DFT results

## ScAlIn2O6 (space group R3)
DFT (PBEsol) results
cell length a: 5.280 Å
cell length c: 14.06 Å
density ρ: 5.835 g/cm^3
⟨dNN⟩: 1.987 Å
average distance d_avg from In to the 6 nearest atoms: 2.196 Å
average distance d_avg from Al to the 6 nearest atoms: 1.946 Å

## Bi2GeO5 (space group Cmc21)
r2SCAN meta-GGA results
cell length a: 15.72 Å
b: 5.519 Å
cell length c: 5.401 Å
experiment: a = 15.667, b = 5.493, c = 5.376 Å (diffraction, on the paper's own axes)

## SnO (space group Pmn21)
rev-vdW-DF2 results
cell length a: 3.365 Å
b: 5.862 Å
cell length c: 3.859 Å
density ρ: 5.877 g/cm^3
⟨dNN⟩: 2.149 Å
mean layer spacing: 5.862 Å
experiment: SnO (P4/nmm): density 6.45 g/cm³ (given as specific gravity)

## ordered KBr₀.₅I₀.₅ (space group P4/mmm, no. 123), Se at the I position (Se_I), 1 in every 8 substituted
DFT (PBE) results
cell length a: 4.164 Å
cell length c: 8.415 Å
average bond length at the dopant site (8 nearest neighbors): 3.591 Å
change in average atomic volume: -1.495 %

## ordered NbSe₁.₅Te₀.₅ (space group P3m1, no. 156), Bi at the Se position (Bi_Se) (site 3 of 3), 16.7% Bi substitution
PBE+D3(BJ) results
cell length a: 3.460 Å
cell length c: 12.87 Å
average bond length at the dopant site (3 nearest neighbors): 3.074 Å
change in average atomic volume: 2.517 %

## Ga₃AlN₃As (space group P3m1, no. 156), C at the N position (C_N) (site 1 of 6), 5.56% C substitution
DFT (PBEsol) results
cell length a: 3.329 Å
cell length c: 22.66 Å
average bond length at the dopant site (4 nearest neighbors): 1.971 Å
change in average atomic volume: -0.063 %

## LaB6 (space group Pm-3m)
r2SCAN meta-GGA results
cell length a: 4.152 Å
density ρ: 4.726 g/cm^3
⟨dNN⟩: 1.859 Å
average distance d_avg from La to the 24 nearest atoms: 3.051 Å
experiment: a = 4.157 Å (296 K), density 4.76 g/cm³

## alpha-Al2O3 (space group R-3c), P substituting for O, 1 in 24
DFT (PBE) results
cell length a: 4.893 Å
cell length c: 13.33 Å
average bond length at the dopant site (4 nearest neighbors): 2.209 Å
change in average atomic volume: 5.013 %

## A15 trivanadium silicide, Sb at the Si position (Sb_Si), 1 in every 8 substituted
r2SCAN meta-GGA results
cell length a: 4.713 Å
average bond length at the dopant site (12 nearest neighbors): 2.729 Å
change in average atomic volume: 2.012 %

## Ge₄SSeTe₂ (space group P2₁/m, no. 11)
rev-vdW-DF2 results
cell length a: 8.344 Å
b: 4.049 Å
cell length c: 11.68 Å
density ρ: 5.537 g/cm^3
⟨dNN⟩: 2.665 Å
conventional-cell β: 93.67 °

## Al₂GaNP₂ (space group P3m1, no. 156)
DFT (PBEsol) results
cell length a: 3.644 Å
cell length c: 8.969 Å

## Li₆LaYBi₄ (space group P2/m, no. 10)
DFT (PBE) results
cell length a: 7.448 Å
b: 4.706 Å
cell length c: 8.121 Å